* monoclinic strontium palladium phosphide (SrPdP) (space group No. 14), (100)-oriented surface: DFT (r2SCAN) ionisation energy 1.37 eV
* cubic Ni-Cu-Al compound NiCuAl₂ (space group No. 225): the learned potential PET-OMATPES, at its own relaxed structure and not DFT's V0 (MLIP-relaxed structure) 12.23 Å^3/atom, formation energy ΔEf with structures relaxed and evaluated by a machine-learned interatomic potential -0.458 eV per atom, ML-potential decomposition energy (negative if stable, all structures relaxed with the same potential) 20 meV atom⁻¹
* Rh9Te2 (space group P-3), no spin: DFT (r2SCAN) density ρ 9.45 g/cm³, cohesive energy of the solid 4.82 eV per atom, N(EF) 1.096 per eV per atom
* jadeite (NaAlSi₂O₆) (space group No. 15): NEVPT2 vertical excitation energy to the ⁴T2 state of Cr(III) 2.04 eV, position of the Cr³⁺ ⁴T_1(⁴F) absorption band 3.04 eV
* tetragonal Mg-Rh-Pt-Al compound Mg₉Rh₆Pt₄Al₂ (space group No. 139): DFT (r2SCAN) density ρ 8.86 g/cm³, energy above the lowest-energy combination of other phases 23 meV atom⁻¹, cohesive energy of the solid 4.50 eV per atom, N(EF) 0.22 per eV per atom
* Rh on Rh(100), at 670 K and 0.5 ML/s: PBE hop and exchange barriers with kinetic Monte Carlo fraction of atoms exchanged into the seed layer 0.0 %
* trigonal scandium indium telluride (ScInTe₂) (space group No. 164), (0001)-oriented surface: r²SCAN+rVV10 ionisation energy 4.04 eV
* monoclinic ordered Ir₂In₁.₅Ga₀.₅B (space group No. 5), (010)-oriented surface: RPBE RPBE adsorption energy of H -0.16 eV, RPBE adsorption energy of S -0.92 eV, ΔE_H* − ΔE_S* (RPBE) 0.76 eV
* SrAlSi (space group P63/mmc), (0001) surface: RPBE DFT-RPBE NH₃ dissociation barrier starting from the gas-phase molecule 0.41 eV, dissociation barrier of adsorbed NH₃ (RPBE) 1.12 eV, DFT-RPBE transition state energy for dissociative chemisorption of NH₃ 0.41 eV, RPBE molecular adsorption energy of NH₃ -0.71 eV, E_ads(dissociated NH₃, adjacent fragments, RPBE) 0.05 eV
* EuCu (space group Pm-3m): DFT (r2SCAN) volume 23.4 Å^3/atom
* cation-first AlGaAs₂-on-GaAs heterojunction at a strain of +0%: r²SCAN (remark: positive if it keeps its carrier in the second material) VBO 0.232 eV, conduction-band discontinuity ΔEC 0.269 eV
* orthorhombic calcium indium nitride (Ca₂InN) (space group No. 63): r²SCAN+rVV10 volume 21.6 Å^3/atom; vs lab value: volume 22.16 Å³/atom (diffraction)
* orthorhombic zinc selenite (space group No. 62): DFT (r2SCAN) net spin moment 0.00 μB/atom
* AlB2-type MgB2 (space group P6/mmm): DFT-PBE net spin moment 0.00 μB/atom
* Pd2ZrGa (space group Fm-3m), (111) surface: DFT (r2SCAN) surface energy γ 1.55 J/m^2
* rock-salt rubidium hydride: DFT (r2SCAN) enthalpy of formation -0.26 eV per atom; vs lab value: formation enthalpy -52.3 kJ/mol, or -0.271 eV/atom (powder, tabulated standard enthalpy of formation)